DFT results

Calculations on SnSi7 (space group R3) with PBE yield a mean atomic volume of 19.9 Å³/atom.
With PBE, we obtain for Sn₂SSe (space group #166) (-1% biaxial strain in the (11-20) plane) a mean atomic volume of 26.5 Å³/atom.
Calculations on HfMoNb₂Si₄ (space group #47) (at 20 GPa) with PBE yield a mean atomic volume of 14.4 Å³/atom.
Calculations on Zr₂TiN₃ (space group #11) (+2% biaxial strain in the (010) plane) with PBEsol yield a mean atomic volume of 11.3 Å³/atom.
Calculations on Sc₃InN₄ (space group #12) (C2/m order with 46% unlike pairs) with r²SCAN yield a mean atomic volume of 11.7 Å³/atom.
With MACE-MPA-0 (machine-learned potential), we obtain for BaSrTa2O6 (space group P4/mmm) a mean atomic volume of 13.7 Å³/atom.
Calculations on Mg₃Y₂Bi₄ (space group #215) with r²SCAN yield a mean atomic volume of 37.2 Å³/atom.
With WC, we obtain for KMgBi (space group #129) a mean atomic volume of 33.1 Å³/atom.
With PBEsol, we obtain for K₆NI₃ (space group #225) a mean atomic volume of 42.5 Å³/atom.
Calculations on Mg₅ZnO₆ (space group #65) (at 2.5 GPa) with optB88-vdW yield a mean atomic volume of 9.6 Å³/atom.
With GFN1-xTB (tight binding), we obtain for W₂MoS₄Se₂ (space group #156) (+1% uniaxial strain along [0001]) a mean atomic volume of 17.9 Å³/atom.
Calculations on D022 titanium trialuminide with r²SCAN yield a mean atomic volume of 15.6 Å³/atom.
With PBE+D3(BJ), we obtain for strontium dichloride (space group #141) a mean atomic volume of 37.0 Å³/atom. In the lab, SrCl2 (Fm-3m) shows a volume of 28.30 Å³/atom (diffraction).
With PBEsol, we obtain for GaAlAs₂ (space group #156) a mean atomic volume of 22.7 Å³/atom.
Calculations on Ti₂CSi (space group #166) (-0.75% biaxial strain in the (10-10) plane) with PBEsol yield a mean atomic volume of 12.6 Å³/atom.
With PBE, we obtain for PtPd2Ni3Si3 (space group Amm2) (+1.6% biaxial strain in the (010) plane) a mean atomic volume of 13.0 Å³/atom.
With rVV10, we obtain for CuOsCa₂O₆ (space group #225) a mean atomic volume of 12.2 Å³/atom.
With PET-OMat-S (machine-learned potential), we obtain for diniobium pentoxide (space group #25) a mean atomic volume of 13.0 Å³/atom. In experiments on Nb2O5 (C2/c), the volume is 11.91 Å³/atom (diffraction).
Calculations on TiFeO₄ (space group #21) (+0.75% uniaxial strain along [110]) with PET-OMat-S (machine-learned potential) yield a mean atomic volume of 11.7 Å³/atom.
Calculations on β-SrSi2 (space group I41/amd) with PBE yield a mean atomic volume of 23.0 Å³/atom. Experiment gives it a volume of 22.63 Å³/atom (diffraction).
Calculations on B2 MgAg with vdW-DF-C09 yield a mean atomic volume of 17.8 Å³/atom. Experiment gives it a volume of 18.00 Å³/atom (diffraction).
Calculations on Ba₃Hf₃Al₂ (space group #115) (at 1.5 GPa) with PET-MAD-S 1.6 (machine-learned potential) yield a mean atomic volume of 28.2 Å³/atom.
Calculations on HgZn₂Sn (space group #216) (at 2 GPa) with PBE yield a mean atomic volume of 20.1 Å³/atom.
With rigid-ion Morse (force field), we obtain for SrZrO3 (space group Pnma) (-1.5% uniaxial strain along [010]) a mean atomic volume of 13.9 Å³/atom. As measured, unstrained SrZrO3 (Pnma) has a volume of 13.79 Å³/atom (diffraction).
Calculations on Li₂Co₃SbO₈ (space group #166) with vdW-DF-cx yield a mean atomic volume of 10.0 Å³/atom.
Calculations on wurtzite InN (space group P63mc) (+1.6% uniaxial strain along [0001]) with WC yield a mean atomic volume of 16.0 Å³/atom. Experimentally, unstrained InN (P63mc) has a volume of 15.39 Å³/atom (diffraction).
With PBE, we obtain for TaWNb (space group #156) a mean atomic volume of 18.0 Å³/atom.
Calculations on Zn₂SeTe (space group #115) with PBEsol yield a mean atomic volume of 25.1 Å³/atom.
With r²SCAN+rVV10, we obtain for Mg₂CdHg₃O₆ (space group #146) (+2% biaxial strain in the (0001) plane) a mean atomic volume of 15.3 Å³/atom.
With r²SCAN, we obtain for La₂WO₆ (space group #19) a mean atomic volume of 14.9 Å³/atom. Experiment gives La2WO6 (Pmn21) a volume of 15.04 Å³/atom (298 K, diffraction).
Calculations on K2GeF6 (space group P-3m1) with PBEsol yield a mean atomic volume of 14.2 Å³/atom. In experiments on it, the volume is 14.13 Å³/atom (diffraction).
Calculations on cadmium dichloride (space group #137) with PBE+D3(BJ) yield a mean atomic volume of 25.1 Å³/atom. Measurements on CdCl2 (R-3m) find a volume of 24.94 Å³/atom (diffraction).